Computed values

According to r²SCAN, orthorhombic InS in Pnnm, #58 has a volume of 25 Å³ per atom. In experiments on it, the volume is 23.29 Å³/atom (diffraction).

According to HSE06, orthorhombic AlAuLi2Sb2 in Pna21 has a volume of 21 Å³ per atom.